Computed values

NiO [R-3m] | mBEEF | volume per atom: 9.1 Å^3/atom; vs experimental value: NiO (Fm-3m): volume = 9.12 Å³/atom (diffraction)
NbTi2Si2 [P4/mbm] | DFT-r2SCAN | volume per atom: 15.3 Å^3/atom
ZnNi2La2 [C2/m] | optPBE-vdW | volume per atom: 21.1 Å^3/atom
Au5SiP [P4/mmm] | DFT-r2SCAN | volume per atom: 17.8 Å^3/atom
GaSc [P2_1/m] | DFT (LDA) | volume per atom: 18.7 Å^3/atom; vs experimental value: GaSc (Cmcm): volume = 19.98 Å³/atom (diffraction)
Rh2Ni [Immm] | SCAN+rVV10 | volume per atom: 12.5 Å^3/atom
ordered Mg0.25Hg0.75Se [P-43m] | DFT-r2SCAN | volume per atom: 28.8 Å^3/atom
chalcopyrite GaCuTe2 | DFT-r2SCAN | volume per atom: 27.3 Å^3/atom
MgSn2S2Se [Immm] | DFT-HSE06 | volume per atom: 23.3 Å^3/atom
Ni2Ti [Cmcm] | SevenNet-0 (machine-learned potential) | volume per atom: 12.3 Å^3/atom
RuW2Ta3 [Cmm2] | optB88-vdW | volume per atom: 16.7 Å^3/atom
ordered InP0.75Sb0.25 [Amm2] | PET-MAD-S 1.6+D3(BJ) (machine-learned potential) | volume per atom: 27.4 Å^3/atom
ZrPt2S3Se3 [P3m1] | HSE06+D3(BJ) | volume per atom: 19.4 Å^3/atom
MoNbTi6Ge4 [C2/m] | DFT-r2SCAN | volume per atom: 15.8 Å^3/atom
Sn2CGe [P6_3mc], biaxial ε∥ = -3.6%, (10-10) plane | PET-OMat-S (machine-learned potential) | volume per atom: 21.9 Å^3/atom
Mo3N [P6_322] | DFT (LDA) | volume per atom: 12.7 Å^3/atom